Calculated properties

Formula  Symmetry  System  Method  Remark  Result  measured
rhombohedral BiGa2FeO6  R3, rhombohedral  -  PBEsol+U  not the ground state  largest spin moment on one atom 4.136 μB  -
NpS  Fm-3m  +2.4% biaxial strain in the (001) plane  HSE06+SOC  -  largest spin moment on one atom 3.364 μB; largest orbital moment on one atom, in size 5.111 μB  unstrained NpS (Fm-3m): ordered moment = 0.9 μB (for Np)
UCoAl  P-62m  +1.5% biaxial strain in the (0001) plane  DFT (r2SCAN)  doubtful: a reported test of magnetic order or of stability may not show what is said of it  largest spin moment on one atom 1.838 μB  -
orthorhombic CrSiO3  Pmma, orthorhombic  spins 120° spiral  optB86b-vdW+U  -  largest spin moment on one atom 3.704 μB; energy relative to the parallel start -38.81 meV per Cr atom  -
tetragonal Sr2VSe4  I4/mmm, tetragonal  -  hybrid DFT (HSE06)  -  largest spin moment on one atom 1.677 μB  -
Sr2MnGa2O6  R-3m  at 5 GPa  hybrid DFT (HSE06)  -  largest spin moment on one atom 3.126 μB  -
orthorhombic CaMgV4O10  Amm2, orthorhombic  -  vdW-DF-cx  -  largest spin moment on one atom 0.996 μB  -
monoclinic C14H24N2NiO15P4  C2/c, monoclinic  at 0.5 GPa  DFT (LDA)  -  largest spin moment on one atom 1.520 μB  -
wurtzite manganous sulfide  -  at 0.5 GPa  mBEEF  not the ground state  largest spin moment on one atom 4.518 μB  MnS (wurtzite, P63mc) at ambient pressure: ordered moment = 5 μB (for Mn)
monoclinic Cr2TiNbN4  Cm, monoclinic  -  vdW-DF-cx  doubtful: the cell's symmetry or starting geometry may have kept it from a lower structure  largest spin moment on one atom 2.141 μB  -
rhombohedral RbErS2  R-3m, rhombohedral  at 2 GPa  DFT-PBEsol  -  largest spin moment on one atom 2.715 μB  -
rhombohedral MnB2SiO6  R-3, rhombohedral  -  PBEsol+SOC  -  largest spin moment on one atom 4.525 μB; largest orbital moment on one atom, in size 0.000 μB  -
monoclinic chromium disulfide  C2/m, monoclinic  on the lattice of TiS2  hybrid DFT (HSE06)  -  largest spin moment on one atom 2.932 μB  -
tetragonal cobalt(III) oxyfluoride  P4_12_12, tetragonal  -  hybrid DFT (HSE06)  not the ground state  largest spin moment on one atom 1.821 μB  -
monoclinic WV2O6  C2, monoclinic  spins alternating (110) planes  DFT (r2SCAN)  -  largest spin moment on one atom 1.350 μB  WV2O6 (P42/mnm): ordered moment = 0.9 μB (for V, neutron powder diffraction)
NaCuMnSe2  Cm  +1.6% biaxial strain in the (001) plane, other dimensions held  DFT (r2SCAN)  -  largest spin moment on one atom 4.273 μB; energy relative to the unstrained cell 3.677 meV/atom; mean in-plane stress, positive in tension 1.762 GPa  -
Sr2NiSO6  I4/m  -  hybrid DFT (HSE06)  -  largest spin moment on one atom 1.771 μB  -
monoclinic V4Cd5O12  C2/c, monoclinic  -  r2SCAN+rVV10  -  largest spin moment on one atom 1.577 μB  -
MnCoSn2  P6/mmm  spins parallel  HSE12s  -  largest spin moment on one atom 3.893 μB  -
cubic triiron tetraoxide  -  +2% uniaxial strain along [110], other dimensions held  hybrid DFT (HSE06)  -  largest spin moment on one atom 4.045 μB  unstrained Fe3O4 (Fd-3m): ordered moment = 3.6 μB (single crystal, for Fe, 298 K, B (octahedral) site, possibly 1.2% Ti, room temperature uncertain)
chromium(III) oxide chloride  -  2D sheet, +1% uniaxial strain in its plane, at right angles to a shortest lattice vector  LAK  -  largest spin moment on one atom 2.912 μB  -
monoclinic ordered CrBr3.5Cl0.5  Cm, monoclinic  -  hybrid DFT (HSE06)  -  largest spin moment on one atom 3.018 μB  -
monoclinic Li2US3  C2/m, monoclinic  -  PBEsol+U+SOC  -  largest spin moment on one atom 1.470 μB; largest orbital moment on one atom, in size 3.509 μB  -
tetragonal Gd2MoO6  I-42m, tetragonal  at 4 GPa  DFT (r2SCAN)  -  largest spin moment on one atom 6.750 μB  -
thortveitite-type manganese(II) diarsenate  -  spins alternating (100) planes  hybrid DFT (HSE06)  -  largest spin moment on one atom 4.602 μB  -
orthorhombic Mn3IrSi  P2_12_12_1, orthorhombic  -  DFT-PBE  -  largest spin moment on one atom 2.990 μB  Mn3IrSi (P213): ordered moment = 2.97 μB (for Mn, by neutron diffraction, on a powder)
cubic TiMn2  Fd-3m, cubic  spins up-up-down-down  DFT-PBEsol  -  largest spin moment on one atom 0.000 μB; energy relative to the parallel start 5.602 meV per Mn atom  -
trigonal Ba2MnO3  P-3m1, trigonal  at 16 GPa  HSE03  -  largest spin moment on one atom 4.545 μB  -
trigonal dimanganese nitride  P-31m, trigonal  spins up-up-down  hybrid DFT (HSE06)  -  largest spin moment on one atom 2.974 μB  Mn2N (ξ-Fe2N type, Pbcn): ordered moment = 1.4 μB (for Mn, 230 K, neutron diffraction)
cubic Y2MnS4  Fd-3m, cubic  +3% uniaxial strain along [001]  hybrid DFT (HSE06)  -  largest spin moment on one atom 4.313 μB  -
orthorhombic ErSeI  Pmmn, orthorhombic  -  r2SCAN+D3(BJ)  not the ground state  largest spin moment on one atom 2.853 μB  -
rhombohedral Na2OsCl6  R-3, rhombohedral  -1.5% biaxial strain in the (0001) plane, other dimensions held  hybrid DFT (HSE06)  -  largest spin moment on one atom 1.618 μB  -